Simulation summary

formula & space group & case & theory & remark & result & observed \\
\hline
Pd6Cu2Ge & C2/m & (001) surface, 15.4 Å film & HSE06 hybrid DFT & doubtful: it includes the strain energy of another functional's geometry & surface energy σ 1.62 J/m^2 & - \\
tetragonal CrNTi & P4/nmm, No. 129 & (100) facet, 4.4 Å film & PBEsol+DMFT & - & largest long-lived d-shell local moment in the paramagnetic state 2.048 μ_B; maximum instantaneous local moment of a d shell 2.813 μ_B & - \\
trirutile-type nickel tantalate & - & Ag incorporated on the Ta sublattice (Ag$_{\mathrm{Ta}}$), 25% Ag & HSE06 hybrid DFT & doubtful & computed widest DOS gap near the Fermi level E$_{F}$ 0.547 eV; computed HOMO-LUMO energy gap ΔE$_{HL}$ 0.547 eV; total spin moment per cell 2 μ_B; largest single-site spin moment (m$_{max}$) 0.938 μ_B & - \\
ZrTiO4 & P-421m & - & DFT-LDA & - & computed band gap 2.29 eV & ZrTiO4 (alloy, Pbcn): band gap = 3.65 eV (diffuse reflectance at room temperature) \\
In2MnZnF6 & Fm-3m & Ga substituting for Mn, 1 in 4 & HSE06 hybrid DFT & doubtful: the moment doesn't fit the electron count, so bands are partly filled on this k-mesh & computed widest DOS gap near the Fermi level E$_{F}$ 3.453 eV; computed HOMO-LUMO energy gap ΔE$_{HL}$ 0.000 eV; total spin moment per cell 14.75 μ_B; largest single-site spin moment (m$_{max}$) 4.637 μ_B & - \\
monoclinic CuGe$_{2}$P$_{3}$ & Cc, No. 9 & (010) facet, 17.0 Å film & r2SCAN meta-GGA & doubtful & WF 4.84 eV & - \\
LaTi2Ga4 & I4/mmm & (100) surface, 6.8 Å film & r2SCAN meta-GGA & - & mean density of states in a window of roughly ±0.2 eV centred on E$_{F}$ 1.074 states/eV per atom & - \\
Sr2NiCuSb2 & P-6m2 & - & optPBE-vdW & doubtful & mean density of states in a window of roughly ±0.4 eV centred on E$_{F}$ 0.436 states/eV per atom & - \\
orthorhombic CsGaHg$_{2}$Te$_{4}$ & I222, No. 23 & (001) facet, 4.7 Å film & HSE06 hybrid DFT & - & computed band gap 2.82 eV & - \\
O$_{4}$TiV & - & slab model of the (010) surface, about 8 Å thick ({100} on the underlying tetragonal axes) & r2SCAN meta-GGA & - & total magnetic moment per atom 0.17 Bohr magnetons per atom & - \\
tetragonal Au$_{4}$Nb & I4/mmm, No. 139 & (101) facet, 8.6 Å film & HSEsol & - & WF 4.87 eV & - \\
orthorhombic Al$_{2}$O$_{5}$Zr & Cmcm, No. 63 & - & HSE06 hybrid DFT & - & density ρ 4.208 g cm⁻³; mean NN distance 1.880 angstrom; unit-cell edge length a 3.631 angstrom; b-axis length 9.518 angstrom; cell parameter along the c axis 10.29 angstrom; mean Zr–neighbor distance (6 nearest neighbors) 2.090 angstrom & - \\